Simulation summary

* rhombohedral ordered SnTe0.5Se0.5 in R3m, #160: r²SCAN+rVV10 atomic volume 30 A^3/atom
* hexagonal SrPd9P3Te2 in P6_3/mmc, #194: r2SCAN atomic volume 19 A^3/atom
* orthorhombic Na3Sm2(BO3)3 in Ima2, #46: PBEsol density ρ 4.64 g/cc
* orthorhombic Mo3NiB3 in Cmcm, #63: r2SCAN E_form -0.5 eV atom⁻¹
* hexagonal Ti2GaO in P6_3/mmc, #194: r²SCAN+rVV10 atomic volume 13 A^3/atom
* SrHgGeSe4 in Ama2: G0W0 with spin-orbit coupling calculated band-gap energy 2.3 eV; vs experiment: band gap = 2.42 eV (powder)
* Lu4SnCN2 in P3m1: PBEsol electrical resistivity at 300 K 39 μΩ-cm
* tetragonal Tl2HgGeTe4 in I-42m, #121: r2SCAN electronic contribution to the dielectric constant 14.15
* orthorhombic Zr2SnSb3 in Pmc2_1, #26: r²SCAN+rVV10 ħω_p (max) 3.47 eV, maximum-to-median ratio of the three principal plasma frequencies 1.1
* rhombohedral ordered Cd0.5Zn0.5GeO3 in R-3, #148, start: r²SCAN: G0W0 from r²SCAN minimum direct G0W0 band gap (r2SCAN starting point) 4.50 eV, direct QP gap minus fundamental QP gap (G_0W_0 from r2SCAN) 0.21 eV
* trigonal Li3LuAs2 in P-3m1, #164: r2SCAN bulk modulus 60 GPa
* NiBi6Br in Cm: r²SCAN+rVV10 ħω_p (max) 3.54 eV, maximum-to-median ratio of the three principal plasma frequencies 3.5
* TiPN3 in Cc: r2SCAN calculated minimum vertical gap between the valence and conduction bands 2.50 eV
* NaPtIn2 in Fm-3m: PBE density ρ 9.31 g/cc, energy relative to the most stable decomposition products 45 meV/atom, atomisation energy per atom 3.12 eV atom⁻¹, density of states at the Fermi level 0.27 per eV per atom
* orthorhombic LiCuS in Cmcm, #63: r²SCAN+rVV10 E_form -0.7 eV atom⁻¹
* cubic MgS (magnesium sulfide) in F-43m, #216, temperature: 300: Boltzmann equation in PET-MAD (on a structure that the potential relaxed and DFT didn't) directionally averaged lattice contribution to the thermal conductivity at 300 K (MLFF + BTE) 47.30 W/mK, largest principal value of the lattice thermal conductivity tensor at 300 K (machine learning interatomic potential, phonon BTE) 47.30 W/mK, min. principal κL (300 K, BTE, MLIP) 47.3 W/mK, lattice thermal conductivity anisotropy ratio κ_max/κ_min at 300 K (BTE, machine-learned potential) 1.00, orientation-averaged phonon thermal conductivity at 300 K excluding phonon-isotope scattering (BTE with MLIP force constants) 50.30 W/mK, average phonon linewidth-to-frequency ratio at 300 K from the Boltzmann transport equation with a machine-learned interatomic potential 0.6 %
* cubic Ba2ZnWO6 (barium zinc tungstate) in Fm-3m, #225, temperature: 300: Boltzmann equation in r²SCAN isotropic average of the lattice thermal conductivity at 300 K at the r2SCAN level 4.55 W/mK
* glaserite-type thallium molybdate in P-3m1, #164: r2SCAN electron effective mass for density of states calculations 5.59 m_0, minimum directional electron effective mass 1.42 m_0, electron effective mass in the heaviest direction 2.88 m_0, vertical energy gap from the conduction band edge to the next band up 0.52 eV, valence-band DOS effective mass 4.08 m_0, smallest principal effective mass of holes 1.49 m_0
* monoclinic Rb6W2MoO12 in C2/m, #12: HSE06 calculated band-gap energy 6.0 eV
* orthorhombic CrO3 (chromium trioxide) in Ama2, #40: r²SCAN+rVV10 density ρ 3.02 g/cc, energy relative to the most stable decomposition products 43 meV/atom, atomisation energy per atom 4.73 eV atom⁻¹; vs experiment: density = 2.82 g/cm³ (single crystal, X-ray density, X-ray diffraction), cohesive energy = 1733.6 kJ/mol (standard enthalpy of atomisation at 298 K)
* tetragonal ScBe12 in I4/mmm, #139: r2SCAN density ρ 2.17 g/cc, energy relative to the most stable decomposition products 50 meV/atom, atomisation energy per atom 3.94 eV atom⁻¹, density of states at the Fermi level 0.18 per eV per atom
* tetragonal Na4Bi2Te in I4/mmm, #139: optB86b-vdW E_form -0.6 eV atom⁻¹
* LuCuSe2 in P3m1: HSE06 E_form -1.4 eV atom⁻¹
* stannite Cu2HgSiTe4 in I-42m: r²SCAN+rVV10 atomic volume 28 A^3/atom
* tetragonal Na2S (sodium sulphide) in P4/nmm, #129: r2SCAN E_form -1.2 eV atom⁻¹; vs experiment: Na2S (Fm-3m): formation enthalpy = -89.8 kcal/mol, or -1.3 eV/atom (291 K)
* monoclinic CsTlO2 in C2/c, #15: r2SCAN static εr 8
* hexagonal KBaP in P6_3/mmc, #194: r²SCAN+rVV10 E_form -0.9 eV atom⁻¹
* double perovskite Cs2KBiCl6: r²SCAN+rVV10 atomic volume 35 A^3/atom
* monoclinic RuSb2Te in P2_1/c, #14: r2SCAN net spin moment 0.0 μB per atom
* monoclinic CsSb2F7 in C2, #5: r2SCAN E_form -2.6 eV atom⁻¹
* tetragonal NbGaAl2 in I4/mmm, #139: r2SCAN density ρ 5.70 g/cc, energy relative to the most stable decomposition products -12 meV/atom, atomisation energy per atom 4.58 eV atom⁻¹, density of states at the Fermi level 0.09 per eV per atom
* hexagonal Tc3B4C in P-6m2, #187, wavelength: 633, thickness: 10: r²SCAN, from the optical spectrum Drude plasma energy ħω_p 5.05 eV